First-principles data

PET-OMat-S (machine-learned potential) gives the magnesium lead selenide MgPb3Se4 (No. 221) an elastic Debye temperature of 208.2 K.
DFT (PBEsol) predicts that the silver bismuth sulfide AgBiS2 (No. 166) has an elastic Debye temperature of 202.6 K.
DFT (PBEsol) gives TaNb2 (I4/mmm) (on the lattice of TaMo2) an elastic Debye temperature of 286.2 K.
DFT (PBEsol) predicts that Mg2PI (No. 166) has an elastic Debye temperature of 311.4 K.
DFT (PBEsol) predicts that Rb2ClF (No. 123) has an elastic Debye temperature of 192.4 K.
DFT (PBEsol) gives CaScGeH (No. 187) an elastic Debye temperature of 343.9 K.
In the lab, TiAl3 (I4/mmm) shows a Debye temperature of 681 K (single crystal, 295 K, from elastic constants, ultrasonic velocities). DFT (PBEsol) predicts that D022 TiAl3 (No. 139) has an elastic Debye temperature of 679.8 K.
DFT (PBEsol) predicts that CsInSe2 (I4/mcm) has an elastic Debye temperature of 153.8 K.
DFT (PBEsol) gives Rb4Br3F (No. 221) an elastic Debye temperature of 150.8 K.
DFT (PBE) predicts that AlBAs2 (P-4m2) has an elastic Debye temperature of 476.0 K.
In the lab, AlN (P63mc) shows a Debye temperature of 950 K (wurtzite, 0 K, calorimetric). DFT-LDA predicts that wurtzite AlN has an elastic Debye temperature of 929.7 K.
DFT (PBEsol) gives AlBNP (No. 156) an elastic Debye temperature of 904.0 K.
Experimentally, BeO (P63mc) has a Debye temperature of 1173 K (approximate). DFT (PBEsol) predicts that wurtzite BeO has an elastic Debye temperature of 1242 K.
DFT (PBEsol) gives AuPd2In (P3m1) an elastic Debye temperature of 187.2 K.
PET-OMAD-S (machine-learned potential) gives D022 NbAl3 (I4/mmm) an elastic Debye temperature of 565.5 K.
revPBE predicts that ordered PbS0.5Se0.5 (No. 156) has an elastic Debye temperature of 170.9 K.